DFT results

hybrid DFT (HSE06) gives substitutional W on the Au site in beta-Ti₃Au (with 25% tungsten) a density of states within about 0.4 eV of the Fermi energy of 0.898 states/eV per atom. hybrid DFT (HSE06) predicts that substitutional Mo on the Zn site in chalcopyrite zinc tin diphosphide [#122] (1 in every 8 substituted) (remark: doubtful: it includes the strain energy of another functional's geometry) has a substitutional energy of 2.05 eV. rigid-ion Morse (force field) gives Sc₂Zr₂O₇ [#12] an average volume per atom of 15.1 Å³ per atom. N12 predicts that Zr₅NbC₆ [#12] has a density of states within about 0.4 eV of the Fermi energy of 0.221 states/eV per atom. DFT (r2SCAN) gives a film with its surfaces parallel to the (110) planes of CaYS₂ (approx. thickness: 11 Å, orientation: {100} (parent cubic basis)) a density of states within about 0.2 eV of the Fermi energy of 0.273 states/eV per atom. PBEsol+U predicts that NbVO₅(0 1 0) [#11] (5.5 Å thin film) (remark: doubtful: it includes the strain energy of another functional's geometry) has a γ_surf of 0.66 J m-2. DFT (PBEsol) gives NbNi3 [Fmmm] an average volume per atom of 11.9 Å³ per atom. When NbNi3 (Pmmn) is measured, the volume is 12.32 Å³/atom (diffraction). hybrid DFT (HSE06) predicts that a neutral O vacancy in a sheet of H₃OBr (35 atoms/cell) has a calculated largest eigenvalue gap in the neighborhood of the Fermi level of 6.159 eV and a calculated highest occupied to lowest unoccupied eigenvalue gap of 6.159 eV. DFT (r2SCAN) gives BaSrRh₆Zn₄ [#191] an average volume per atom of 17.7 Å³ per atom. PBEsol+DMFT gives substitutional Pt on the Ir site in TiFeIrGa [#216] (1 in every 8 substituted) a largest local d moment surviving at long times in the paramagnet of 0.341 μ_B and a maximum instantaneous local moment of a d shell of 1.718 μ_B. r2SCAN+D3(BJ)-ATM gives a two-dimensional structure of At (astatine) [#64] (4 layers thick) a calculated direct gap Eg,dir of 0.947 eV. DFT (r2SCAN) gives the (100) surface of Ti4CO5 [C2/m] (12.2 Å film) an average nearest-neighbor distance ⟨dNN⟩ of 1.971 Å, an extent of the slab's atomic coordinates along the surface normal of 10.11 Å and a minimum interatomic distance of 1.902 Å. DFT (r2SCAN) gives Ce5Si3 [I4/mcm] a maximum local spin moment of 1.024 μ_B. SCAN gives a neutral Hf-on-Cr antisite defect in HfTiCr₄ [#216] (24 atoms/cell) a density of states within about 0.4 eV of the Fermi energy of 0.768 states/eV per atom. DFT (r2SCAN) gives a neutral C interstitial in Hf4MoC5 [R-3m] (30-atom cell) a density of states within about 0.4 eV of the Fermi energy of 0.203 states/eV per atom. DFT (r2SCAN) gives the (11-20) surface of K2PbSnAs2 [P3m1] (8.4 Å film) an electron affinity of 2.65 eV. PET-OMAD-S (machine-learned potential) predicts that Y₃Sb₂Se [#164] (remark: without LO-TO splitting) has a highest Γ-point phonon frequency of 187 cm-1. PBEsol+D3(BJ) predicts that a neutral O interstitial in SiP₂O₇ (silicon diphosphate) [#14] (40-atom supercell, referenced to the pure elements) (remark: doubtful: it includes the strain energy of another functional's geometry) has a formation energy E_f of 2.65 eV. rev-vdW-DF2 gives Ni₄CuSe₈ [#216] a density of states within about 0.4 eV of the Fermi energy of 0.625 states/eV per atom. optB88-vdW gives Cr substituting for Cu in MgCu2SiS4 [Pmn21] (1 in 8) a calculated largest eigenvalue gap in the neighborhood of the Fermi level of 1.084 eV and a calculated highest occupied to lowest unoccupied eigenvalue gap of 1.084 eV. When undoped MgCu2SiS4 (orthorhombic, Pmn21) is measured, the band gap is 3.2 eV. hybrid DFT (HSE06) gives a neutral Mo vacancy in ZrNbMoIr [#216] (32 atoms/cell) a density of states within about 0.4 eV of the Fermi energy of 0.303 states/eV per atom. r2SCAN+SOC gives IrPtSi₄ [#70] a density of states within about 0.4 eV of the Fermi energy of 0.202 states/eV per atom. OFR2 gives Y₃AgAl₃Ge₂ [#189] a density of states within about 0.2 eV of the Fermi energy of 0.442 states/eV per atom. HSE03 predicts that a neutral Ag-on-Al antisite (site 1 of 3) in Ba2Ag3ZnAl4 [P-4m2] (40-atom cell) has a density of states within about 0.4 eV of the Fermi energy of 0.541 states/eV per atom. DFT (r2SCAN) gives a neutral Co-on-Ta antisite defect in TaCoSi [#62] (24-atom supercell, referenced to the pure elements) a formation energy E_f of 2.18 eV. DFT (PBEsol) gives Sn₅Se₅S [#12] a Debye temperature from elastic constants of 211.5 K. SevenNet-0 (machine-learned potential) predicts that Ni3GeSi [P-6m2] has an average volume per atom of 12.5 Å³ per atom. DFT (r2SCAN) gives substitutional Nb on the W site in Ra₂ScWO₆ [#225] (1 in every 4 substituted) a length of lattice vector a of 8.298 Å, a mean dopant-site bond length (CN = 6) of 2.024 Å and a change in cell volume per atom of 0.494 %. HISS predicts that a neutral H interstitial in Mg3Pd2Ag3 [P-62m] (24-atom cell) has a density of states within about 0.4 eV of the Fermi energy of 0.262 states/eV per atom. DFT (PBEsol) predicts that substitutional Ge on the Al site (site 7 of 7) in Al₇As₅Sb₂ [#160] (1 in every 21 substituted) (remark: doubtful) has a total magnetic moment per cell of 0.244 μ_B and a maximum local spin moment of 0.033 μ_B. PBEsol+U+SOC gives L21 ErCu₂In a magnetic moment per atom of 0.72 μB per atom. hybrid DFT (HSE06) gives LaAuS₂(0 0 1) [#51] (5.8 Å thin film) a calculated VBM–CBM gap of 1.85 eV.